RbC8 in Fddd, orthorhombic, at 16 GPa | r²SCAN | atomic volume: 11 Å³/atom
SnO, free-standing 2D crystal, +4.8% uniaxial strain along a shortest lattice vector | GGA-PBE | lowest q = 0 optical phonon frequency ν_opt (minus sign if imaginary): 99.88 cm^-1
MgGePb2N4 in Ama2 | optB88-vdW | near-Fermi-level density of states (DOS, window half-width ≈ 0.4 eV): 0.275 states/eV per atom | total energy with respect to the I-4-ordered phase: 24.67 meV per atom
Pb3HgSeTe3 in R3m, rhombohedral | PBEsol0 | calculated band-gap energy: 1.6 eV
AuPbO2 in P6_3/mmc, hexagonal, +1.6% uniaxial strain along [0001] | GGA-PBE | unit-cell parameter a: 3.725 angstrom | lattice parameter c: 12.64 angstrom | mass density: 9.537 g/cm^3 | average distance from each atom to its closest neighbor: 2.115 angstrom | shortest O nearest-neighbour distance: 2.006 angstrom | longest center-to-vertex distance in the O coordination polyhedron: 2.006 angstrom
WMo3Te8 in Pmm2, orthorhombic, -1% uniaxial strain along [100] | rev-vdW-DF2 | unit-cell parameter a: 3.499 angstrom | cell length b: 14.10 angstrom | lattice parameter c: 6.137 angstrom | mass density: 8.184 g/cm^3 | average distance from each atom to its closest neighbor: 2.728 angstrom | shortest Te nearest-neighbour distance: 2.726 angstrom
zinc-blende AlN, -1% uniaxial strain along [001] | r²SCAN | static εr: 8; vs measured: AlN (F-43m): static permittivity = 8.07 (film, from the ellipsometric dielectric function)
Hf3ZrO8 in I-42m, tetragonal | GGA-PBEsol | formation energy per atom: -3.6 eV per atom
Hf3SiO8 in P2/m, monoclinic, at 4 GPa | GGA-PBEsol | longest center-to-vertex distance in the O coordination polyhedron: 2.088 angstrom | volumetric strain: -1.639 %
YPdInO4 in I4mm, tetragonal | GGA-PBE | atomic volume: 13 Å³/atom
MoP in P-6m2, -3% biaxial strain in the (10-10) plane, other dimensions held | vdW-DF-cx (remark: without LO-TO splitting) | highest phonon wavenumber at q = 0 (without LO–TO splitting): 461 cm^-1; vs measured: unstrained MoP (P-6m2): highest zone-centre phonon = 409 cm⁻¹ (single crystal, Raman at room temperature)
AuZn in Pm-3m, cubic, on the lattice of MnZn | vdW-DF-cx | near-Fermi-level density of states (DOS, window half-width ≈ 0.4 eV): 0.202 states/eV per atom
Ga3V3N8 in P-6, -2% biaxial strain in the (0001) plane | GGA-PBEsol | strain perpendicular to the (0001) plane: 1.572 %
MgLu2Al in Fm-3m, cubic | PW91 | lowest q = 0 optical phonon frequency ν_opt (minus sign if imaginary): 103.3 cm^-1
CSi3 in P3m1, trigonal, -0.5% biaxial strain in the (0001) plane | DFT-LDA | near-Fermi-level density of states (DOS, window half-width ≈ 0.2 eV): 0.178 states/eV per atom
KLaZr2O6 in P4/mmm, tetragonal | GGA-PBEsol | atomic volume: 14 Å³/atom
LiAuSb in P-43m, cubic | GGA-PBEsol | formation energy per atom: -0.2 eV per atom
Zn2STe in P3m1, trigonal | Stillinger-Weber (force field) | B0: 98 GPa
InB3N3As in Pmm2, orthorhombic | PBE+D3(BJ) | atomic volume: 13 Å³/atom
ZrPI, free-standing 2D crystal | GGA-PBEsol (remark: doubtful) | VBM depth below vacuum: 6.4 eV
Mg2Mn3AlS8 in R-3m, rhombohedral | revPBE (remark: doubtful: it includes the strain energy of another functional's geometry) | formation energy per atom: -0.7 eV per atom
Sn2SeTe in R-3m, rhombohedral, at 6 GPa | GGA-PBEsol | atomic volume: 26 Å³/atom
HfTiVN3 in I4mm, tetragonal, -1% biaxial strain in the (001) plane | GGA-PBEsol | unit-cell parameter a: 3.001 angstrom | lattice parameter c: 12.98 angstrom | mass density: 9.070 g/cm^3 | average distance from each atom to its closest neighbor: 2.054 angstrom | shortest Ti nearest-neighbour distance: 1.999 angstrom | longest center-to-vertex distance in the Ti coordination polyhedron: 2.305 angstrom
BeSiN2 in P-6m2, hexagonal | r²SCAN | calculated band-gap energy: 0.0 eV
Zn2SSe in P3m1, trigonal | DFT-LDA | formation energy per atom: -0.8 eV per atom
Bi2O2Se in I4/mmm, tetragonal, -2.4% uniaxial strain along [001] | GGA-PBEsol | unit-cell parameter a: 3.894 angstrom | lattice parameter c: 11.86 angstrom | mass density: 9.771 g/cm^3 | average distance from each atom to its closest neighbor: 2.498 angstrom | shortest Bi nearest-neighbour distance: 2.312 angstrom | longest center-to-vertex distance in the Bi coordination polyhedron: 2.312 angstrom; vs measured: unstrained Bi2O2Se (tetragonal layered, I4/mmm): a = 3.88, c = 12.16 Å
cubic GeTe in Fm-3m, cubic | rVV10 | polycrystalline transverse sound velocity: 2.538 km/s | Debye temperature from elastic constants: 273.3 K; vs measured: GeTe (R3m): transverse speed of sound = 1.8 km/s (polycrystal, resonant ultrasound spectroscopy); GeTe (rhombohedral, R3m): Debye temperature = 215.3 K (ceramic, 300 K, from elastic constants, derived from ultrasonic sound velocities)
NiAl2 in Immm | r²SCAN | near-Fermi-level density of states (DOS, window half-width ≈ 0.2 eV): 0.263 states/eV per atom | average band velocity magnitude at EF: 7.525 10⁵ m/s
HfZr3O8 in Amm2, orthorhombic, at 5 GPa | DFT-LDA | calculated band-gap energy: 4.0 eV
rock-salt ScN in Fm-3m, +4.5% biaxial strain in the (001) plane | DFT-LDA | near-Fermi-level density of states (DOS, window half-width ≈ 0.2 eV): 0.029 states/eV per atom | energy relative to the unstrained structure: 59.56 meV per atom | mean in-plane normal stress in the tension-positive convention: 17.70 GPa
SnCd2Se2Te in Immm, orthorhombic | TPSS | near-Fermi-level density of states (DOS, window half-width ≈ 0.2 eV): 0.192 states/eV per atom
TcN in P6_3/mmc, hexagonal, -1.2% biaxial strain in the (0001) plane | CHGNet 0.3.0 (machine-learned potential) | energy relative to the unstrained structure: 1.676 meV per atom | mean in-plane normal stress in the tension-positive convention: -2.418 GPa